compound & symmetry & functional & mean atomic volume [Å³/atom] & experiment \\
\hline
trigonal Y2O2S & - & DFT-r2SCAN & 16.4 & - \\
defect chalcopyrite HgIn2Se4 & - & DFT-r2SCAN & 29.4 & volume = 28.00 Å³/atom (diffraction) \\
tetragonal P2 Pd2 Y1 & I4/mmm, #139 & DFT-r2SCAN & 16.4 & - \\
tetragonal Na8 O5 & P4/mmm, #123 & DFT-r2SCAN & 14.3 & - \\
monoclinic O3 Rb2 Sn2 & C2/m, #12 & DFT-r2SCAN & 23.4 & O3 Rb2 Sn2 (R-3m): volume = 23.07 Å³/atom (diffraction) \\
PbCu2SiS4 & Pmn21 & r²SCAN+rVV10 & 20.2 & - \\
orthorhombic Cs2 Hf1 O3 & Cmce, #64 & DFT-HSE06 & 25.2 & - \\
BeSiN2 & P41212 & DFT-r2SCAN & 8.7 & BeSiN2 (Pna21): volume = 8.36 Å³/atom (diffraction) \\
tetragonal La1 Pb1 Sb1 Th1 & P4/nmm, #129 & DFT-r2SCAN & 34.6 & - \\
trigonal Cl6 Na2 Sn1 & P312, #149 & DFT-r2SCAN & 26.4 & - \\
tetragonal Ge1 Sb1 Zr1 & P4/nmm, #129 & DFT-r2SCAN & 21.2 & - \\
tetragonal Cs1 Nb1 O3 & I4/mmm, #139 & r²SCAN+rVV10 & 19.5 & Cs1 Nb1 O3 (P21/c): volume = 18.67 Å³/atom (diffraction) \\